According to hybrid DFT (HSE06), Be2CdZn2Se5 [R3m] has a calculated lowest direct bandgap of 2.425 eV and a direction-averaged hole mass m_h (harmonic mean) of 0.500 mₑ.
At the hybrid DFT (HSE06) level, SrLi2Te2 [I4/mmm] shows a calculated lowest direct bandgap of 2.558 eV.
According to TASK, monoclinic CuZnGaSe3 [Cm] has a calculated lowest direct bandgap of 0.959 eV.
At the N12-SX level, trigonal Mg2ZnO3 [P3m1] (under 6 GPa) shows a calculated lowest direct bandgap of 4.026 eV.
According to DFT (PBEsol), tetragonal Cs2ZnSiTe4 [I-42m] has a calculated lowest direct bandgap of 1.463 eV.
According to optB86b-vdW, monoclinic Pb2Sn2Se2STe [Cm] (biaxially strained by +1% in the (001) plane) has a calculated lowest direct bandgap of 0.335 eV.
According to hybrid DFT (HSE06), rhombohedral SrZn2TeO6 [R-3] has a calculated lowest direct bandgap of 4.378 eV, a polycrystalline shear modulus in the Voigt-Reuss-Hill approximation of 46.83 GPa, an E_Hill of 122.1 GPa, a C11 of 227.3 GPa, a C12 of 102.2 GPa and a C13 of 51.73 GPa.
Experimentally, unstrained LiO (P63/mmc) has an optical gap of 3.0 eV (powder, 295 K, UV/Vis diffuse reflectance). At the DFT (r2SCAN) level, hexagonal LiO [P63/mmc] (under +1.5% shear between [0001] and [11-20]) shows a calculated lowest direct bandgap of 2.838 eV.
According to hybrid DFT (HSE06), orthorhombic SrGeO2 [Pmmn] has a calculated lowest direct bandgap of 2.899 eV.
At the DD-PBE0 level, orthorhombic MgHg3S3Te [Pmn21] shows a calculated lowest direct bandgap of 1.052 eV.
According to hybrid DFT (HSE06), monoclinic LiSbS [C2/m] (under 3 GPa) (remark: doubtful) has a calculated lowest direct bandgap of 0.679 eV.
At the DFT (PBEsol) level, orthorhombic InCuHfSe3 [Cmcm] shows a calculated lowest direct bandgap of 0.212 eV.
At the TASK level, Rb2AuCuSe2 [C2/m] (on the lattice of Cs2AuCuSe2) shows a calculated lowest direct bandgap of 2.458 eV.
In the lab, unstrained MgGeP2 (sphalerite, F-43m) shows a band gap of 2.0 eV. At the hybrid DFT (HSE06) level, chalcopyrite MgGeP2 (under +2.25% shear between [100] and [001]) shows a calculated lowest direct bandgap of 2.074 eV, an E(ε) − E(0) of 1.764 meV atom⁻¹ and a shear stress component of 1.139 GPa.
At the hybrid DFT (HSE06) level, tetragonal HgZn4Te4S [I-4] shows a calculated lowest direct bandgap of 1.732 eV.
At the WC level, cubic antiperovskite Li3SH shows a calculated lowest direct bandgap of 4.566 eV.
At the M06 level, tetragonal NaPN2 [I-42d] (keeping the CuPN2 lattice) shows a calculated lowest direct bandgap of 7.153 eV.
According to AK13, cubic Al4N3P [P-43m] has a calculated lowest direct bandgap of 0.464 eV.
Experimentally, unstrained GaN (F-43m) has a band gap of 3.28 eV. At the revPBE0 level, β-GaN (+2.25% [111] uniaxial strain) shows a calculated lowest direct bandgap of 3.537 eV.
At the evGW0@PBEsol level, cubic Au3TaTe4 [P-43m] shows a calculated lowest direct bandgap of 1.901 eV.
According to rSCAN, CsRbNa2Se2 [P4mm] has a calculated lowest direct bandgap of 2.595 eV.
According to evGW@r²SCAN, monoclinic ordered Hg0.5Zn0.5Se [Cm] (under 4 GPa) has a calculated lowest direct bandgap of 1.101 eV.
According to HSE06+D3(BJ), rhombohedral WSTe [R3m] (biaxially strained by -0.5% in the (0001) plane) has a calculated lowest direct bandgap of 2.059 eV.
As measured, unstrained Ba3V2O8 (R-3m) has a band gap of 3.57 eV (powder, UV-vis diffuse reflectance). According to DFT (r2SCAN), gurimite (Ba3V2O8) (+1.5% uniaxial deformation along [1-100], cell otherwise fixed) has a calculated lowest direct bandgap of 4.328 eV.
According to hybrid DFT (HSE06), orthorhombic Ag2SeO4 [Fddd] (keeping the Ag2SO4 lattice) has a calculated lowest direct bandgap of 2.213 eV.
In the lab, unstrained ZnO (P63mc) shows a band gap of 3.4 eV (0 K). At the hybrid DFT (HSE06) level, B1 ZnO (biaxially strained by +1.5% in the (110) plane) shows a calculated lowest direct bandgap of 3.484 eV.
At the mBJ level, In2Al2NP3 [Amm2] (remark: doubtful: the gap is so narrow that the bands may be crossed or inverted) shows a calculated lowest direct bandgap of 0.140 eV.
According to MS2, SiGe [Fmmm] (at 3 GPa) has a calculated lowest direct bandgap of 0.524 eV.
At the hybrid DFT (HSE06) level, SrO3 [Aea2] (+4.5% shear strain between [100] and [010]) shows a calculated lowest direct bandgap of 4.412 eV.
At the BLYP+D3 level, trigonal InGa5N6 [P3m1] shows a calculated lowest direct bandgap of 0.948 eV.
At the QSGW level, Sc2InGaO6 [P-3m1] shows a calculated lowest direct bandgap of 4.950 eV.
According to hybrid DFT (HSE06), rhombohedral Be2Cd2HgTe5 [R3m] has a calculated lowest direct bandgap of 1.358 eV.